Calculations on a sheet of Sb4Se3Te3 (C2/m) (1 layer) with DFT-HSE06 yield an ionisation energy of 5.34 eV. Calculations on the (110) face of chalcopyrite cadmium germanium arsenide (4.2 Å thick layer) with DFT-PBEsol yield an ionisation energy of 5.35 eV. With DFT-PBEsol, we obtain for the (11-20) face of CuPt-ordered InAs0.5Sb0.5 (8.9 Å thick layer) an ionisation energy of 4.74 eV. Calculations on a (100) surface slab of zirconia (around 8 angstroms thick, outermost oxygen swapped out for selenium) with HSE06@PBE (remark: doubtful: the cells may differ in a second way, such as a distortion that only some of them made, so their differences needn't come from the stated change) yield an ionisation energy of 6.94 eV. Calculations on the (001) surface of MgO (Fm-3m) (6.2 Å film) with DFT-PBEsol yield an ionisation energy of 5.19 eV. When MgO (Fm-3m) is measured, the ionisation energy is 6.7 eV (MIES). Calculations on a two-dimensional (2D) nanosheet of monoclinic Hf2TiS6 (C2/m) (2-layer slab) with DFT-r2SCAN yield an ionisation energy of 6.44 eV. Calculations on a two-dimensional (2D) nanosheet of triclinic NbS2Br2 (P-1) (2-layer slab) with HSE06@PBE yield an ionisation energy of 5.89 eV. Calculations on the (001) surface of scheelite-type CaMoO4 (I41/a) (11.6 Å film) with MS2 yield an ionisation energy of 7.65 eV. With DFT-PBE, we obtain for the (11-20) face of 2H-copper indium oxide (8.4 Å thick layer) an ionisation energy of 4.60 eV. Calculations on a two-dimensional (2D) nanosheet of MoSSe (+1% in-plane biaxial strain) with DFT-PBEsol (remark: doubtful) yield an ionisation energy of 5.32 eV. With HSE06@PBE, we obtain for the (100) face of orthorhombic ordered Hf0.5Zr0.5O2 (Cmmm) (13.7 Å thick layer) an ionisation energy of 8.58 eV. With DFT-PBE, we obtain for the (110) surface of ScAlN2 (P4/mmm) (8.6 Å film) an ionisation energy of 3.67 eV. With HSE06@PBE, we obtain for the (11-20) face of trigonal ordered Al0.5Ga0.5P (P3m1) (3.9 Å thick layer) an ionisation energy of 6.37 eV. Calculations on the (010) face of monoclinic aluminum selenide (Cc) (6.7 Å thick layer) with DFT-PBEsol yield an ionisation energy of 5.80 eV. With DFT-PBEsol, we obtain for the (11-20) face of trigonal ordered In0.5Ga0.5Sb (P3m1) (4.5 Å thick layer) an ionisation energy of 5.09 eV. Calculations on the (11-20) face of trigonal ZrSiC2 (P3m1) (6.6 Å thick layer) with DFT (LDA) yield an ionisation energy of 4.14 eV. Calculations on the (10-10) face of wurtzite Si0.5Ge0.5 (P6_3mc) (13.6 Å layer with hydrogen surface passivation) with HSE06@PBE yield an ionisation energy of 4.69 eV. Calculations on the (100) face of monoclinic Te5Se (C2) (5.9 Å thick layer) with DFT-HSE06 yield an ionisation energy of 5.56 eV. With DFT-PBE, we obtain for the (111) face of antifluorite potassium hexabromoplatinate(IV) (18.3 Å thick layer) an ionisation energy of 6.25 eV. With DFT-PBE, we obtain for the (110) face of tetragonal LiCuH2 (I-42d) (4.5 Å thick layer) an ionisation energy of 4.21 eV. Calculations on the (10-10) face of 2H-indium arsenide (14.9 Å thick layer) with DFT-PBE yield an ionisation energy of 4.83 eV. In the lab, InAs (F-43m) shows an ionisation energy of 5.42 eV. Calculations on the (010) face of orthorhombic tantalum pentoxide (Cmmm) (19.7 Å thick layer) with DFT-PBE yield an ionisation energy of 5.61 eV. With DFT-HSE06, we obtain for the (110) face of rock-salt calcium telluride (Fm-3m) (11.1 Å thick layer) an ionisation energy of 4.63 eV. Calculations on the (110) face of cubic gallium phosphide (7.8 Å thick layer) with HSE06@PBE yield an ionisation energy of 5.82 eV. Experimentally, the (110) surface of GaP (F-43m) has an ionisation energy of 6.01 eV ((110) face). Calculations on a two-dimensional (2D) nanosheet of rhombohedral MnBi2Te4 (R-3m) (2-layer slab) with DFT (LDA) yield an ionisation energy of 4.73 eV. With DFT (LDA), we obtain for the (010) face of orthorhombic vanadium pentoxide (Pmmn) (11.7 Å thick layer) an ionisation energy of 6.91 eV. With HSE06@PBE, we obtain for the (11-20) face of trigonal ordered Ga0.5Al0.5N (P3m1) (7.9 Å thick layer) an ionisation energy of 6.59 eV. With RPBE, we obtain for the (100) surface of Pb6S5Se (C2/m) (12.8 Å film) an ionisation energy of 4.39 eV. Calculations on the (110) face of body-centered tetragonal zinc oxide (9.8 Å thick layer) with DFT-r2SCAN yield an ionisation energy of 6.00 eV. Measurements on ZnO (P63mc) find an ionisation energy of 7.7 eV (hole-blocking layer, quoted as HOMO level). Calculations on a two-dimensional (2D) nanosheet of 2H-tin disulfide (P-3m1) (2-layer slab) with HSE06@PBE yield an ionisation energy of 7.28 eV. Experimentally, SnS2 (P-3m1) has an ionisation energy of 6.44 eV (single crystal, 300 K, slight surface contamination, possible band bending, XPS). Calculations on the (100) surface of InAl2P2As (Imm2) (6.0 Å film) with HSE06@PBE yield an ionisation energy of 5.84 eV. Calculations on a sheet of Mg4H2O5 (P-3m1) (2 layers) with revPBE+D3(BJ) yield an ionisation energy of 3.50 eV.